First-principles data

compound & space group & case & method & remark & result & experiment \\
\hline
Ba$_2$CN$_2$Br$_2$(010) surface & C2/m, monoclinic & 11.5 Å thin film & HSE & - & ionisation energy 5.28 eV & - \\
Si3C2Ge & Pmn21 & (100) surface, 9.3 Å film & GGA-PBEsol & - & ionisation energy 4.98 eV & - \\
MnCo$_5$Al$_4$ & P4/mmm, tetragonal & V$_{\mathrm{Al}}^{0}$ (site 2 of 2), calculated in a cell of 40 atoms & r²SCAN+rVV10 & doubtful & net spin magnetisation per cell 18.16 μ_B & - \\
Zr$_3$Ni$_8$Al & Cm, monoclinic & V$_{\mathrm{Zr}}^{0}$ (next to 3 Al, 12 Ni and 1 Zr), calculated in a cell of 36 atoms & r²SCAN+rVV10 & - & electronic DOS in a window of about ±0.4 eV centered on the Fermi energy 0.750 states/eV per atom & - \\
LaIr$_2$Ge & I4$_1$/amd, tetragonal & V$_{\mathrm{Ir}}^{0}$ (site 2 of 3), calculated in a cell of 32 atoms & r²SCAN & - & mean outward relaxation of the nearest neighbours around the defect -0.095 Å; maximum displacement of a host atom from its unrelaxed position 0.101 Å & - \\
NaFeGe2O6 & C2/c & (001) surface, 7.9 Å film & HSE & not the ground state & maximum site-projected spin moment 4.176 μ_B & - \\
K$_2$AgVCl$_6$(10-10) surface & P-3m1, trigonal & 5.9 Å thin film & r²SCAN & - & ⟨d$_{NN}$⟩ 2.581 Å; separation of the film's two opposite outermost atomic planes 3.825 Å; minimum distance between any two atoms 2.407 Å & - \\
AgTeSe$_4$(110) surface & P2/c, monoclinic & 11.9 Å thin film & HSE & doubtful: it includes the strain energy of another functional's geometry & γ$_{surf}$ 0.01 J m⁻² & - \\
La$_3$Rh$_2$In$_3$ & P-62m, hexagonal & - & HSE & - & stiffness matrix element C33 89.27 GPa; stiffness matrix element C44 34.77 GPa; ν$_H$ 0.337; longitudinal sound speed in the polycrystalline material 3.652 km/s; isotropic aggregate V$_S$ 1.813 km/s; Debye temperature from elastic wave velocities 205.4 K & - \\
YScZnIn(110) surface & F-43m, cubic & 5.0 Å thin film & HSE12s & - & vacuum work function 3.52 eV & - \\
Au$_5$Ag$_4$Al & P4/mmm, tetragonal & Tl$_{\mathrm{Al}}$, site fraction 1/4 & r²SCAN & - & lattice parameter a 2.995 Å; c-axis length 19.41 Å; ⟨d$_{NN}$⟩ (dopant site, 12-fold coordination) 2.902 Å; ΔV$_{atom}$/V$_{atom}$ 1.754 % & - \\
Bi$_{12}$O$_6$GeS$_{11}$ & Cmm2, orthorhombic & - & HSE & doubtful: the moment doesn't fit the electron count, so bands are partly filled on this k-mesh & computed energy separation between the highest filled and lowest empty states 0.000 eV; maximum site-projected spin moment 0.333 μ_B & - \\
Ga$_2$AlAsSe$_3$ & Cm, monoclinic & Sn$_{\mathrm{Al}}$, site fraction 1/6 & r²SCAN+D3(BJ)-ATM & doubtful & substitutional energy 2.28 eV & - \\
RbKPtTe2 & Imm2 & neutral Rb vacancy, 40-atom cell & HSE & - & computed largest energy gap near the Fermi level 1.413 eV; maximum site-projected spin moment 0.052 μ_B & - \\
EuFCl(100) surface & P4/nmm, tetragonal & 6.0 Å thin film & r²SCAN & - & ionisation energy 2.14 eV & - \\
MgHgGePbP$_4$ & I-4, tetragonal & - & GGA-PBEsol & - & stiffness matrix element C44 38.16 GPa; highest Γ-point phonon frequency of the simulation cell 362.0 cm⁻¹; ΔE$_{mix}$ vs. I-4 Hg$_2$GePbP$_4$ and I-4 Mg$_2$GePbP$_4$ -0.331 meV/atom; ν$_H$ 0.308; longitudinal sound speed in the polycrystalline material 4.303 km/s; isotropic aggregate V$_S$ 2.265 km/s & - \\
Y$_8$GaGe$_3$Te$_4$ & R-3m, rhombohedral & - & r²SCAN & - & lattice parameter a 8.460 Å; c-axis length 21.49 Å & - \\
Y$_4$Ru$_2$Ag(0001) surface & R-3m, rhombohedral & 7.7 Å thin film & r²SCAN+SOC & doubtful: it includes the strain energy of another functional's geometry & γ$_{surf}$ 1.03 J m⁻² & - \\
Ag$_2$V$_3$S$_6$Se & P31m, trigonal & Se$_{\mathrm{Ag}}^{0}$, calculated in a cell of 36 atoms & PBEsol+DMFT & - & maximum long-time d-shell magnetic moment in the paramagnetic phase 0.346 μ_B; largest instantaneous d-shell magnetic moment 1.833 μ_B & - \\
HfZrSSe$_3$ & Cm, monoclinic & 2D form, number of layers: 2 & r²SCAN+D3(BJ) & doubtful & E$_{vac}$ − E$_{CBM}$ 5.23 eV & - \\
Hf3S4Se2 & P31m & sheet, 1 layer & HSEsol & doubtful & ionisation energy 6.57 eV & - \\
silver orthomolybdate & Fd-3m, cubic & - & SCAN+rVV10 & - & heat of formation -1.35 eV atom⁻¹ & formation enthalpy = -840.9 kJ/mol \\
Mo$_2$VO$_6$ & P4$_2$/mnm, tetragonal & - & LDA & - & electronic DOS in a window of about ±0.4 eV centered on the Fermi energy 0.522 states/eV per atom; spin polarization P close to the Fermi level 31.35 %; maximum site-projected spin moment 0.931 μ_B & - \\
Ga$_3$PAsSb & Cmc2$_1$, orthorhombic & - & LDA & - & cell volume per atom 23.0 Å3/atom & - \\
Zr$_3$TaSe$_7$Te & Cm, monoclinic & Zr$_{\mathrm{i}}^{0}$, relative to the pure elements, supercell of 36 atoms & BEEF-vdW & doubtful: it includes the strain energy of another functional's geometry & formation enthalpy -1.32 eV & - \\
Pt5Cu4 & P1 & Au substituting for Cu (site 1 of 4), 1 in 16 & SevenNet-l3i5 (machine-learned potential) & - & substitutional energy 0.45 eV & - \\
MgHg$_4$STe$_4$(100) surface & Imm2, orthorhombic & 9.1 Å thin film & r²SCAN & - & ⟨d$_{NN}$⟩ 2.682 Å; separation of the film's two opposite outermost atomic planes 8.252 Å; minimum distance between any two atoms 2.394 Å & - \\
BaSrIrGa & R3m, rhombohedral & - & r²SCAN & - & lattice parameter a 4.359 Å; c-axis length 25.58 Å; mass density 5.763 g/cm³; ⟨d$_{NN}$⟩ 2.897 Å; minimum distance between any two atoms 2.517 Å & - \\
Ca2BiS & R-3m & - & r²SCAN & - & cell volume per atom 27.8 Å3/atom & - \\
Ga$_2$I$_3$ & P2$_1$/c, monoclinic & - & BEEF-vdW & - & computed band-gap energy 2.03 eV & - \\
ScZr$_3$Sn$_2$ & P-4m2, tetragonal & C$_{\mathrm{i}}^{0}$, calculated in a cell of 24 atoms & HSE & - & electronic DOS in a window of about ±0.4 eV centered on the Fermi energy 0.543 states/eV per atom & - \\
YCu$_3$P$_2$ & C2/m, monoclinic & - & PET-OMat-S (machine-learned potential) & without LO-TO splitting & ω$_{max}$(Γ) 336 cm⁻¹ & - \\